Calculated properties

WMo$_2$S$_4$TeSe, two-dimensional (2D) nanosheet, -3% biaxial strain in its plane by GFN1-xTB (tight binding) → E$_{strain}$ 18.77 meV/atom, avg. in-plane σ$_{2D}$ (tension > 0) -3.452 N/m
GeSiO$_4$ (space group Fmmm), at 4 GPa by PET-OMat-S+D3(BJ) (machine-learned potential) → V/N 18.9 Å^3/atom
TiSi2-type RuAl$_2$, +2% uniaxial strain along [100], other dimensions held by PBEsol → E$_{strain}$ 5.462 meV/atom, uniaxial stress (tension positive) 6.553 GPa
NaLaFeTaO$_6$ (space group F$\bar{4}$3m), at 6 GPa by PBEsol+U → magnetic moment per atom 0.50 μB/atom
MgSb$_2$ (space group I4/mmm) by LDA → V/N 24.1 Å^3/atom
Pb$_2$FeNbO$_6$ (space group Amm2) by PET-OMat-S (machine-learned potential) (remark: without LO-TO splitting) → ω$_{max}$(Γ) 672 cm-1
Te2MoO9 (space group Cmmm) by PBEsol → V/N 14.6 Å^3/atom
Na$_2$PbO$_2$ (space group C2/c), on the lattice of Ag2PbO2 by PBE → theoretical smallest valence-to-conduction band gap at the same k-point 1.747 eV
Cd4Hg2SeSTe4 (space group C2) by revTPSS (remark: doubtful: it includes the strain energy of another functional's geometry) → formation energy from the elements -0.29 eV atom⁻¹
LaRu2P2 (space group I4/mmm) by PBEsol → D(E) averaged from about 0.2 eV below to about 0.2 eV above E$_F$ 0.489 states/eV per atom
Ti$_5$C$_2$N$_3$ (space group R$\bar{3}$m), -1% biaxial strain in the (0001) plane by PBEsol → a-axis length 2.968 Å, c lattice constant 36.95 Å, density ρ 5.397 g/cm³, mean nearest-neighbour distance 2.098 Å, shortest Ti nearest-neighbour distance 2.091 Å, longest Ti bond length in the first coordination shell 2.134 Å
α-Si$_3$N$_4$, +1.5% biaxial strain in the (0001) plane by RPBE+D3 → theoretical smallest valence-to-conduction band gap at the same k-point 4.503 eV; vs observed: unstrained Si3N4 (P31c): optical gap = 5.6 eV (powder, diffuse reflectance edge)